trigonal Cl6 Re1 V1 (space group P31m, #157) | r²SCAN+U | ρ_calc: 3.57 g/cc | energy above the lowest-energy combination of other phases: 22 meV per atom
cubic Pt1 S1 Si1 (space group P2_13, #198) | r2SCAN | magnetic moment per atom: 0.00 μB/atom
Ba3SiO (space group Pnma) | r²SCAN+rVV10 | magnetic moment per atom: 0.00 μB/atom
monoclinic Br2 Cr1 I4 Li3 (space group C2, #5) | r²SCAN+rVV10 | cell volume per atom: 28.2 Å^3/atom
triclinic F7 Mg2 Ni1 (space group P-1, #2) | r²SCAN+U (remark: the magnetic order is undecided) | largest site-resolved magnetic moment: 2.21 μB | magnetization: 0.00 T | magnetic energy difference ΔE = E_other − EFM (lowest-energy other order): 0.0 meV per magnetic atom
CaNiIn3 (space group Pmma) | r2SCAN | magnetic moment per atom: 0.00 μB/atom
CuNbO3 (space group C2/m) | HSE06 | calculated direct gap Eg^dir: 2.25 eV; vs observed: smallest direct gap 2.09 eV (powder, diffuse reflectance)
Re (space group Pm-3n), no spin | PBE | cell volume per atom: 15.2 Å^3/atom; vs observed: Re (P63/mmc): volume 14.71 Å³/atom (diffraction)
orthorhombic perovskite NaZnF3 | HSE06 | calculated energy gap: 6.39 eV
tetragonal Al2 Sr1 Te4 (space group I422, #97) | PBE | calculated direct gap Eg^dir: 1.55 eV
triclinic Ge1 Ni1 P2 (space group P-1, #2) | PBE | ρ_calc: 5.02 g/cc | cohesive energy of the solid: 4.11 eV per atom | density of states at the Fermi energy: 0.30 per eV per atom
triclinic Hf2 O8 Sb1 Y1 (space group P1, #1) | r²SCAN with spin-orbit coupling | r2SCAN overall share of conduction-band-edge spins along a single axis: 73 % | r2SCAN VBM valley splitting: 0.000 meV
hexagonal Re3 Tc1 (10-10) surface (space group P6_3/mmc, #194) | r2SCAN | workfunction: 4.60 eV
trigonal H6 Li2 Mn1 O6 (space group P31c, #159) | r²SCAN+rVV10 | ρ_calc: 2.71 g/cc | energy above the lowest-energy combination of other phases: 60 meV per atom | cohesive energy of the solid: 4.02 eV per atom
orthorhombic F4 Pt1 (space group Fdd2, #43) | r²SCAN+rVV10 | ρ_calc: 7.33 g/cc | energy above the lowest-energy combination of other phases: -139 meV per atom | cohesive energy of the solid: 3.39 eV per atom; vs observed: density 7.08 g/cm³
triclinic In2 Ni7 O26 Si8 (space group P1, #1) | r2SCAN (remark: the magnetic order is undecided) | largest site-resolved magnetic moment: 1.67 μB | magnetization: 0.16 T | magnetic energy difference ΔE = E_other − EFM (lowest-energy other order): -1 meV per magnetic atom